| formula | symmetry | system | theory | remark | result | expt. |
|---|---|---|---|---|---|---|
| Mg8SiGe3 | Pm-3m | - | PET-OMat-S (machine-learned potential) | - | transverse speed of sound in a polycrystal 3.799 km/s; elastic Debye temperature 447.3 K | - |
| Hf3S5Se | R3, no. 146 | two-dimensional structure, 3-layer slab | r2SCAN | - | calculated band gap 1.41 eV | bulk Hf3S5Se (alloy, P-3m1): band gap 1.73 eV (300 K, optical absorption edge) |
| MgCdSSe | P3m1, no. 156 | neutral magnesium vacancy (VMg), 36-atom supercell, elemental reference states | rev-vdW-DF2 | doubtful: it includes the strain energy of another functional's geometry | formation energy 5.19 eV | - |
| Ga2AlAs2N | Pm, no. 6 | - | PBEsol | - | density 5.071 g/cm³; mean distance to the nearest neighbour 2.159 Å; lattice constant a 6.424 Å; lattice constant b 3.705 Å; lattice constant c 9.087 Å; β of the conventional cell 90.53 ° | - |
| TiNiAl2 | I4/mmm, no. 139 | - | r2SCAN | - | magnetic moment 0.49 μB/atom | - |
| fcc Ag | - | (111) surface, 7.2 Å slab | PBEsol | doubtful | density of states within about 0.2 eV of the Fermi level 0.312 states/eV per atom | - |
| Ti4Co7Ge6 | Im-3m | neutral Ge-on-Co antisite (4-fold site), 34-atom cell, from the pure elements | MACE-MPA-0 (machine-learned potential) | - | formation energy 1.29 eV | - |
| MgV2O6 | C2/m, no. 12 | (110) surface, 13.0 Å slab | LDA+U | - | electron affinity 5.16 eV | - |
| Pb8Se5S3 | - | two-dimensional structure | PBE | doubtful | ionization potential 6.54 eV | - |
| wurtzite BP | - | (10-10) surface, 11.0 Å slab | PET-OMAD-S (machine-learned potential) | - | surface energy 1.74 J/m2 | - |
| Ta3WO8 | C2/m, no. 12 | - | MACE-MPA-0 (machine-learned potential) | doubtful: it relaxed to a cell whose proportions differ from the given one's by over 8% | elastic Debye temperature 331.7 K | - |
| TaNb2VO8 | P-1, no. 2 | - | PBEsol | - | density of states within about 0.4 eV of the Fermi level 0.498 states/eV per atom; spin polarisation near the Fermi level 32.21 %; largest spin moment on one atom 1.968 μB | - |
| 2H-SnS2 | - | two-dimensional structure, 3-layer slab | revTPSS | - | electron affinity 5.15 eV | SnS2 (P-3m1): electron affinity 4.16 eV (single crystal, 300 K, slight surface contamination, possible band bending, XPS and IPES) |
| In3Al3PAs5 | P3m1, no. 156 | iron incorporated on the aluminum sublattice (FeAl) (site 2 of 3), 1 of 9 replaced | vdW-DF2 | doubtful: the moment doesn't fit the electron count, so bands are partly filled on this k-mesh | net spin moment of the cell 4.556 μB; largest spin moment on one atom 3.490 μB | - |
| AlSb | F-43m, no. 216 | - | PBE | - | volume 30.3 Å³/atom | volume 28.86 Å³/atom (diffraction) |
| Fe2P-type Pt2Ge | P-62m | (10-10) surface, 5.9 Å film | r2SCAN | doubtful: it includes the strain energy of another functional's geometry | surface energy 1.49 J/m2 | - |